Calculated properties

formula; symmetry; case; experiment; functional; remark; result
CsCl-type AlPt; -; -; -; PET-OMat-S (machine-learned potential); -; energy per atom referenced to the P213 structure 112.0 meV/atom
ordered Hg0.5Zn0.5S; P3m1, no. 156; -0.5% biaxial strain in the (10-10) plane; -; PBE+D3(BJ); without LO-TO splitting; ω_max(Γ) 333 cm-1
Co2Rh; P-6m2, no. 187; -1% uniaxial strain along [0001]; -; DFT-PBE; -; average transverse strain 0.234 %
CoNiPt2Si2; R3m, no. 160; -; -; DFT-r2SCAN; -; volume 14.2 Å³ per atom
GeNi3PtSi3; Pm, no. 6; -; -; DFT-r2SCAN; doubtful: it includes the strain energy of another functional's geometry; E_f -0.47 eV per atom
TiO2; P42/nmc; -; TiO2 (anatase, I41/amd): smallest direct gap = 3.98 eV (experiment quoted from earlier work); WC; -; calculated E_g^dir 2.434 eV
GeN8Si3Sn2; Pm, no. 6; -1.2% uniaxial strain along [001]; -; HSE06@PBE; -; calculated energy gap 3.15 eV
GeTiZr; Cmcm, no. 63; -; -; DFT-r2SCAN; -; E_f -0.69 eV per atom